Simulation summary

With r²SCAN, we obtain for Ti<sub>6</sub>N<sub>2</sub>O in P-31m, no. 162 a lattice parameter a of 5.168 Å, a lattice parameter c of 4.767 Å, a crystallographic density D<sub>x</sub> of 4.988 g/cm^3 and an average nearest-neighbor distance of 2.097 Å.
With HSE06, we obtain for MnSb2 in I4/mcm an electronic density of states near the Fermi level (within about 0.4 eV) of 0.384 states/eV per atom, a spin polarization near the Fermi level of 2.27 %, a highest Γ-point phonon frequency of the simulation cell of 191.9 cm⁻¹ and a maximum local spin moment of 4.334 μ_B. Experimentally, MnSb2 (Pnnm) has an ordered moment of 2.7 μB (for Mn, 4 K, powder neutron diffraction).
With PET-OMat-S (machine-learned potential), we obtain for Zr<sub>3</sub>AgAl<sub>3</sub>Si<sub>2</sub> in P-62m, no. 189 a VRH shear modulus G of 34.86 GPa, an aggregate Young's modulus Y (VRH) of 95.36 GPa, a second-order elastic constant C<sub>11</sub> of 151.5 GPa, a second-order elastic constant C<sub>12</sub> of 119.6 GPa, a second-order elastic constant C<sub>13</sub> of 89.84 GPa and a second-order elastic constant C<sub>33</sub> of 178.0 GPa.
Calculations on rhombohedral BiFeO3 in R3c (-3% biaxial strain in the (0001) plane) with r²SCAN (remark: without LO-TO splitting) yield a highest Γ-point phonon frequency of 666 cm⁻¹. Experiment gives unstrained BiFeO3 (rhombohedral R3c) a highest zone-centre phonon of 525 cm⁻¹ (bulk sample, E mode, Raman spectroscopy).
With mBJ, we obtain for B3 BeS (P = 4.5 GPa) a calculated E<sub>g</sub> of 4.26 eV. In the lab, BeS (F-43m) at ambient pressure shows a band gap of 5.5 eV.
Calculations on RbKCa<sub>2</sub>P<sub>2</sub> in P4mm, no. 99 with TPSSh yield a calculated minimum direct band gap of 2.502 eV.
With PET-OMAD-S (machine-learned potential), we obtain for KICl<sub>2</sub> in P6<sub>3</sub>/mmc, no. 194 a formation energy per atom of -1.16 eV/atom.
With r²SCAN, we obtain for ScSbO<sub>4</sub> in C2/m, no. 12 a CBM effective mass of 0.77 m_0.
With r²SCAN, we obtain for Cd4SSe2Te in R3m (-2% biaxial strain in the (10-10) plane) a lattice parameter c of 41.98 Å, a crystallographic density D<sub>x</sub> of 5.513 g/cm^3, an average nearest-neighbor distance of 2.620 Å, a min. Cd–1NN distance of 2.519 Å, a d<sub>max</sub> from Cd to its first coordination shell of 2.804 Å and an ε<sub>⊥</sub> (normal to the (10-10) plane) of 2.165 %.
With r²SCAN, we obtain for CaRuO<sub>4</sub> in I4<sub>1</sub>/a, no. 88 ((001) biaxial strain, ε<sub>∥</sub> = +1%, ε<sub>⊥</sub> = 0) a net magnetization of 0.00 μ_B/atom.
Calculations on Zn<sub>5</sub>S<sub>2</sub>SeTe<sub>2</sub> in R3m, no. 160 with LDA yield a cell volume per atom of 22.7 A^3/atom.
With LDA, we obtain for Sn<sub>2</sub>GeSi in R3m, no. 160 (-3% biaxial strain parallel to (0001)) a cell volume per atom of 26.2 A^3/atom.
With PBEsol+DMFT, we obtain for TiRhNi<sub>2</sub> in I4/mmm, no. 139 (P = 4.5 GPa) a calculated E<sub>g</sub> of 0.00 eV.
Calculations on PbHg<sub>4</sub>S<sub>5</sub> in Imm2, no. 44 with PBEsol (remark: without LO-TO splitting) yield a highest Γ-point phonon frequency of 268 cm⁻¹.
With PBEsol, we obtain for RbNa<sub>2</sub>OCl in P4/mbm, no. 127 a B<sub>0</sub> of 21 GPa.
Calculations on ZrSe in P4/nmm, no. 129 (cell parameters taken from ZrS) with r2SCAN-L yield an electronic density of states near the Fermi level (within about 0.2 eV) of 0.670 states/eV per atom and a mean Fermi speed of 3.765 10⁵ m/s.
With rSCAN, we obtain for ZrRuNiZn in Pmmm a cell volume per atom of 14.5 A^3/atom.
With HSE06, we obtain for Mg2LaPd2 in Fmmm a cell volume per atom of 21.7 A^3/atom.
Calculations on ε-InSe (P = 2 GPa) with HSE06+D3(BJ) yield a calculated E<sub>g</sub> of 1.20 eV. Measurements on InSe (P-6m2) at ambient pressure find a band gap of 1.31 eV (4 K, near-band-edge photoluminescence peak).
With LDA, we obtain for K5BrI4 in I4/mmm (remark: doubtful: it includes the strain energy of another functional's geometry) a formation energy per atom of -1.77 eV/atom.
Calculations on Sr<sub>3</sub>Ca<sub>3</sub>SnS<sub>8</sub> in R-3m, no. 166 (-1.5% [11-20] uniaxial strain) with PBEsol (remark: without LO-TO splitting) yield a highest Γ-point phonon frequency of 271 cm⁻¹.
With HSE06, we obtain for Nb<sub>4</sub>Li<sub>3</sub> in P6/mmm, no. 191 a formation energy per atom of 0.44 eV/atom.
With PET-OMAD-S (machine-learned potential), we obtain for LaPdGaZn in R3m, no. 160 a formation energy per atom of -0.61 eV/atom.
With HISS, we obtain for Ta6GaSb in Pm-3 a calculated E<sub>g</sub> of 0.00 eV.
With r²SCAN, we obtain for Pb<sub>4</sub>ZnSe<sub>2</sub>Te<sub>3</sub> in R3m, no. 160 a lowest optical phonon frequency at Γ (imaginary shown as negative) of -27.32 cm⁻¹.
With rev-vdW-DF2, we obtain for ZrSnPtS<sub>6</sub> in P3m1, no. 156 (shear strain of +1.5% between the [11-20] and [1-100] directions) a calculated E<sub>g</sub> of 0.40 eV.
With HSE06, we obtain for Ga<sub>3</sub>AlP<sub>4</sub> in Cm, no. 8 a calculated minimum direct band gap of 1.627 eV.
With r2SCAN+D3(BJ), we obtain for OCl<sub>2</sub> in I4<sub>1</sub>/amd, no. 141 a lattice parameter a of 7.595 Å, a lattice parameter c of 8.996 Å, a crystallographic density D<sub>x</sub> of 2.225 g/cm^3 and an average nearest-neighbor distance of 1.718 Å.
With PBEsol, we obtain for Ag<sub>2</sub>GaBTe<sub>3</sub>Se in P1, no. 1 a cell volume per atom of 25.2 A^3/atom.
Calculations on MgCoGe in P4/nmm, no. 129 (+0.75% biaxial strain parallel to (001)) with r2SCAN+rVV10 yield a cell volume per atom of 15.2 A^3/atom.
Calculations on BeZn2O3 in Cmc21 with PBEsol yield a cell volume per atom of 9.8 A^3/atom.
With r²SCAN, we obtain for GaAlB<sub>2</sub>P<sub>4</sub> in Pm, no. 6 a lattice parameter a of 6.108 Å, a b-axis length of 3.529 Å, a lattice parameter c of 6.255 Å, a crystallographic density D<sub>x</sub> of 3.154 g/cm^3, an average nearest-neighbor distance of 2.080 Å and an interaxial angle β in the conventional cell of 109.0 deg.